Crystal & Symmetry & System & Theory & Remark & Highest optical phonon frequency at Γ [1/cm] & measured \\
\hline
ScAlSi$_{2}$O$_{7}$ & C2, #5 & - & MACE-MPA-0 (machine-learned potential) & without LO-TO splitting & 1053 & - \\
SiGe$_{5}$ & I-4m2, #119 & - & PET-OMAD-S (machine-learned potential) & without LO-TO splitting & 382 & - \\
Ag2GaAlS4 & I-4 & +1.6% biaxial strain in the (001) plane & PBEsol & without LO-TO splitting & 424 & - \\
CaCl$_{2}$ & R-3m, #166 & using the CdCl$_{2}$ cell parameters & PBE+D3(BJ) & without LO-TO splitting & 285 & - \\
Ge2Si & I-4m2 & +1% biaxial strain in the (001) plane & PBEsol & without LO-TO splitting & 395 & - \\
AlB2-type YSi$_{2}$ & - & (0001) in-plane biaxial strain of +1% & LDA & without LO-TO splitting & 405 & - \\
tetragonal InTlTe$_{2}$ & - & - & PBEsol & without LO-TO splitting & 184 & - \\
ordered Ta$_{0.5}$Nb$_{0.5}$C & P-6, #174 & - & PET-OMat-S (machine-learned potential) & without LO-TO splitting & 740 & - \\
1T-HfS2 & P-3m1 & -2.4% biaxial strain in the (0001) plane & PBE+D3(BJ) & without LO-TO splitting & 346 & unstrained HfS2 (P-3m1): highest zone-centre phonon 338 cm⁻¹ (Raman at room temperature) \\
Cu3Au-type ZnPt$_{3}$ & - & - & PET-OMat-S (machine-learned potential) & without LO-TO splitting & 183 & - \\
ScLaO$_{3}$ & P3m1, #156 & - & MACE-MPA-0 (machine-learned potential) & without LO-TO splitting & 560 & - \\
WTi & Cmmm, #65 & (010) in-plane biaxial strain of +2% & EAM (force field) & without LO-TO splitting & 260 & - \\
AlIn$_{2}$N$_{2}$As & P3m1, #156 & - & PET-MAD-S 1.6 (machine-learned potential) & without LO-TO splitting & 617 & - \\
zinc blende ZnS & F-43m, #216 & - & PBEsol+D3 & without LO-TO splitting & 293 & highest zone-centre phonon 277 cm⁻¹ (Raman scattering at room temperature) \\
HfSi$_{4}$C$_{5}$ & Cm, #8 & - & PET-MAD-S 1.6 (machine-learned potential) & without LO-TO splitting & 884 & - \\
Al$_{3}$NiCu & P3m1, #156 & - & PBE & without LO-TO splitting & 373 & - \\
VS2 & - & sheet, +3% uniaxial strain in its plane, at right angles to a shortest lattice vector & SevenNet-0 (machine-learned potential) & without LO-TO splitting & 340 & - \\
1T-PtSe2 & P-3m1 & +2.4% biaxial strain in the (0001) plane & optB88-vdW & doubtful: it relaxed to a cell whose proportions differ from the given one's by over 8%; without LO-TO splitting & 208 & - \\
ordered Si$_{0.5}$Ge$_{0.5}$ & R-3m, #166 & (0001) in-plane biaxial strain of +2% & PBE & without LO-TO splitting & 446 & Si0.5Ge0.5 (diamond-type random alloy, Fd-3m): highest zone-centre phonon 490 cm⁻¹ (film, 300 K, Raman scattering) \\
MgS & P3m1, #156 & (0001) in-plane biaxial strain of +2% & PBE & without LO-TO splitting & 398 & unstrained MgS (Fm-3m): highest zone-centre phonon 240 cm⁻¹ (infrared spectroscopy) \\
GaScO$_{3}$ & R3c, #161 & - & PBEsol & without LO-TO splitting & 643 & - \\
rhombohedral lithium nitrate (LiNO₃) & R-3c & - & PBE & without LO-TO splitting & 1367 & highest zone-centre phonon 1385 cm⁻¹ (single crystal, polarized Raman spectroscopy) \\
Cs$_{2}$Rb$_{2}$PBr & R-3m, #166 & - & PET-MAD-S 1.6 (machine-learned potential) & without LO-TO splitting & 178 & - \\
MoSSe & P-6m2, #187 & - & PBE+D3(BJ) & without LO-TO splitting & 456 & MoSSe (Janus 2H-type monolayer, P3m1): highest zone-centre phonon 441 cm⁻¹ (monolayer, 298 K, Raman) \\